First-principles data

KCoPO₄·H₂O (space group Pc) by DFT-HSE06 -> calculated smallest valence-to-conduction band separation at the same k-point 4.85 eV
UHg₂Tl₃Se₆ (space group C2/m) by r2SCAN+rVV10 -> calculated smallest valence-to-conduction band separation at the same k-point 1.19 eV, calculated Eg^SOC 0.99 eV
BiPrO₂Cl₂ (space group P4mm) by DFT-HSE06 (remark: 4f levels left out) -> calculated smallest valence-to-conduction band separation at the same k-point 3.87 eV
ZrAu₂Rb₂Te₄ (space group C222) by r2SCAN+rVV10 -> calculated smallest valence-to-conduction band separation at the same k-point 1.55 eV, calculated Eg^SOC 1.40 eV
Cu₂GdKF₈ (space group I422) by DFT-r2SCAN -> calculated smallest valence-to-conduction band separation at the same k-point 2.50 eV
CaC₂O₄ (space group Pmna) by DFT-HSE06 -> calculated smallest valence-to-conduction band separation at the same k-point 5.00 eV, calculated Eg^SOC 4.93 eV
Co2Mn3Fe(PO4)6 (space group P1) by r2SCAN+U -> calculated smallest valence-to-conduction band separation at the same k-point 0.84 eV
Al₂YBa₃O₈ (space group P2/c) by DFT-HSE06 -> calculated smallest valence-to-conduction band separation at the same k-point 2.41 eV
C₁₀H₁₄Cl₄N₄Zn (space group C2/c) by DFT-HSE06 -> calculated smallest valence-to-conduction band separation at the same k-point 4.10 eV, calculated Eg^SOC 4.00 eV
Na₂DyWO₈P (space group Ibca) by DFT-r2SCAN (remark: 4f levels left out) -> calculated smallest valence-to-conduction band separation at the same k-point 5.39 eV, calculated Eg^SOC 5.34 eV, calculated direct gap Eg,dir with spin-orbit coupling included 5.34 eV
BiTaO4 (space group Pnc2) by DFT-HSE06 -> calculated smallest valence-to-conduction band separation at the same k-point 4.62 eV, calculated Eg^SOC 3.95 eV, calculated direct gap Eg,dir with spin-orbit coupling included 4.00 eV; vs experiment: BiTaO4 (phase not stated): band gap = 2.6 eV; BiTaO4 (P-1): band gap = 3.06 eV (powder, UV-vis diffuse reflectance)
Cs2Sc2ZrS6 (space group C2/m) by DFT-HSE06 -> calculated smallest valence-to-conduction band separation at the same k-point 3.04 eV, calculated Eg^SOC 2.44 eV